{"compound": "trigonal CoNi2Si6 (10-10)", "space_group": "P-3m1, trigonal", "system": "slab thickness = 13.1 Å", "method": "LDA", "remark": "doubtful: it includes the strain energy of another functional's geometry", "surface formation energy [J m⁻²]": 1.95}
{"compound": "delafossite CuInO2", "space_group": "R-3m", "system": "Sc substituting for In, 1 in 7", "method": "MACE-MPA-0+D3(BJ) (machine-learned potential)", "energy of substitution [eV]": -4.72}
{"compound": "C49 hafnium disilicide", "space_group": "Cmcm, orthorhombic", "system": "Zr dopant on a Hf site (ZrHf), with 10% zirconium", "method": "PBEsol", "a-axis lattice constant [Å]": 3.656, "lattice constant b [Å]": 14.40, "c-axis lattice parameter [Å]": 3.636, "average distance from the dopant site to its 10 nearest neighbors [Å]": 2.775, "per-atom volume change ΔV/V0 [%]": 0.258}
{"compound": "rhombohedral chromium(III) bromide", "system": "two-dimensional structure, 1L nanosheet", "method": "rev-vdW-DF2", "VBM depth below vacuum [eV]": 6.38}
{"compound": "trigonal TiNb3Mo2C3", "space_group": "P3m1, trigonal", "method": "PBE+D2", "mean density of states in a window of roughly ±0.4 eV centred on EF [states/eV per atom]": 0.533}
{"compound": "O3-NaTiO2", "space_group": "R-3m, rhombohedral", "system": "Zr dopant on a Ti site (ZrTi), substitution level 1/7", "method": "PBE", "mean density of states in a window of roughly ±0.4 eV centred on EF [states/eV per atom]": 0.293}
{"compound": "SnPtS3Se", "space_group": "Ima2", "system": "neutral Sn interstitial, 24-atom cell, from the pure elements", "method": "PBEsol", "remark": "doubtful", "formation energy [eV]": 0.18}
{"compound": "orthorhombic Mn2InB2 (1 0 0)", "space_group": "Cmmm, orthorhombic", "system": "slab thickness = 8.6 Å", "method": "PBEsol", "remark": "doubtful", "mean density of states in a window of roughly ±0.2 eV centred on EF [states/eV per atom]": 1.016}
{"compound": "monoclinic SnGe3 (0 0 1)", "space_group": "C2/m, monoclinic", "system": "d_slab = 21.4 Å, hydrogen termination", "method": "vdW-DF", "work function φ [eV]": 4.44}
{"compound": "cubic PdTe2 (palladium ditelluride)", "space_group": "Pa-3, cubic", "method": "r²SCAN", "formation energy per atom [eV/atom]": -0.30, "experiment": "PdTe2 (P-3m1): formation enthalpy -75.75 kJ/mol (298.15 K, solution calorimetry)"}
{"compound": "orthorhombic VMnAlB2 (0 1 0)", "space_group": "Amm2, orthorhombic", "system": "slab thickness = 5.8 Å", "method": "PBEsol", "remark": "doubtful", "mean density of states in a window of roughly ±0.2 eV centred on EF [states/eV per atom]": 0.794}
{"compound": "β-NaS", "space_group": "P63/mmc", "method": "PW91", "remark": "doubtful: it includes the strain energy of another functional's geometry", "formation energy per atom [eV/atom]": -0.86, "experiment": "formation enthalpy -398 kJ/mol for Na2S2, or -1.03 eV/atom (powder, 298.15 K, experimental value quoted from the National Bureau of Standards tables)"}
{"compound": "monoclinic HgAlInTe4", "space_group": "C2, monoclinic", "method": "PBEsol", "a-axis lattice constant [Å]": 8.660, "lattice constant b [Å]": 12.21, "c-axis lattice parameter [Å]": 6.125, "volumetric mass density [g/cm³]": 6.182, "mean nearest-neighbour distance [Å]": 2.688, "average distance d_avg from Al to the 4 nearest atoms [Å]": 2.636}
{"compound": "orthorhombic LaAg2", "space_group": "Imma, orthorhombic", "system": "Cd dopant on an Ag site (CdAg), substitution level 1/16", "method": "PBEsol", "energy of substitution [eV]": -0.12}
{"compound": "tetragonal IrCu6Al", "space_group": "P4/mmm, tetragonal", "system": "Au dopant on an Ir site (AuIr), substitution level 1/4", "method": "LAK", "remark": "doubtful: it includes the strain energy of another functional's geometry", "energy of substitution [eV]": -0.14}
{"compound": "rhombohedral Ba2SrWO6", "space_group": "R-3, rhombohedral", "system": "neutral W-on-Ba antisite defect (WBa), calculated in a cell of 30 atoms", "method": "r²SCAN", "theoretical maximum gap around the Fermi energy [eV]": 1.638, "theoretical gap between the highest occupied and lowest unoccupied levels [eV]": 0.623}
{"compound": "Sn2S2SeTe", "space_group": "Cm", "method": "rVV10", "mean density of states in a window of roughly ±0.4 eV centred on EF [states/eV per atom]": 0.272}
{"compound": "monoclinic Sc4In4AlGaN10", "space_group": "Pm, monoclinic", "method": "PBEsol", "remark": "doubtful", "average electron effective mass [m₀]": 0.48}
{"compound": "Bi2RuFeO6", "space_group": "R3", "method": "MACE-MPA-0 (machine-learned potential)", "mean atomic volume [Å^3/atom]": 13.0}
{"compound": "rhombohedral Al4P3As", "space_group": "R3m, rhombohedral", "method": "PBE", "harmonic average of the effective mass of holes over crystal directions [m₀]": 0.338, "polycrystalline shear modulus in the Voigt-Reuss-Hill approximation [GPa]": 45.22, "Young's modulus E in the Hill approximation [GPa]": 113.8, "single-crystal elastic constant C11 [GPa]": 147.5, "single-crystal elastic constant C12 [GPa]": 48.86}
{"compound": "monoclinic AlTaO4 (aluminium tantalate)", "space_group": "C2/m, monoclinic", "system": "(1 0 0)-oriented surface, slab thickness = 5.8 Å", "method": "PBEsol", "surface formation energy [J m⁻²]": 0.74}
{"compound": "MnP-type chromium monophosphide (0 0 1)", "space_group": "Pnma, orthorhombic", "system": "slab thickness = 5.9 Å", "method": "PBE", "work function φ [eV]": 4.99}
{"compound": "1T-tantalum diselenide", "system": "two-dimensional structure, 2-layer", "method": "optB88-vdW", "mean density of states in a window of roughly ±0.2 eV centred on EF [states/eV per atom]": 0.541}
{"compound": "monoclinic Mn2Cu3", "space_group": "C2/m, monoclinic", "method": "PET-OMat-S (machine-learned potential)", "mean atomic volume [Å^3/atom]": 12.6}
{"compound": "tetragonal BaSrZr2O6 (1 0 0)", "space_group": "I-42m, tetragonal", "system": "slab thickness = 11.6 Å", "method": "PBEsol", "surface formation energy [J m⁻²]": 1.17}
{"compound": "galena (lead(II) sulfide)", "system": "neutral S-on-Pb antisite defect (SPb), supercell of 32 atoms, under sulfur-rich conditions", "method": "optB86b-vdW", "remark": "doubtful: it includes the strain energy of another functional's geometry", "formation energy [eV]": 1.47}
{"compound": "rock-salt CaO", "space_group": "Fm-3m", "system": "(001) surface, 19.4 Å film", "method": "PBEsol+D3(BJ)", "remark": "doubtful: it includes the strain energy of another functional's geometry", "surface formation energy [J m⁻²]": 1.16, "experiment": "CaO (Fm-3m): mean surface energy 1.31 J/m² (heat of solution)"}
{"compound": "rhombohedral CdHgAsI (11-20)", "space_group": "R3m, rhombohedral", "system": "slab thickness = 6.7 Å", "method": "MACE-MPA-0 (machine-learned potential)", "surface formation energy [J m⁻²]": 0.06}
{"compound": "In3Ga2P2As3", "space_group": "Imm2", "method": "LAK", "remark": "doubtful: it includes the strain energy of another functional's geometry", "formation energy per atom [eV/atom]": -0.44}
{"compound": "WMo2", "space_group": "Fmmm", "system": "(010) surface, 6.7 Å film", "method": "LDA", "remark": "doubtful: it includes the strain energy of another functional's geometry", "surface formation energy [J m⁻²]": 3.41}
{"compound": "orthorhombic SiGe (0 0 1)", "space_group": "Pmma, orthorhombic", "system": "d_slab = 22.0 Å, hydrogen termination", "method": "LDA", "centre-to-centre vertical distance between the film's highest and lowest atoms other than hydrogen [Å]": 20.50, "minimum interatomic distance excluding H atoms [Å]": 2.351}
{"compound": "rhombohedral PbSnTe2", "space_group": "R-3m, rhombohedral", "method": "HSE06", "theoretical maximum gap around the Fermi energy [eV]": 0.738, "theoretical gap between the highest occupied and lowest unoccupied levels [eV]": 0.738}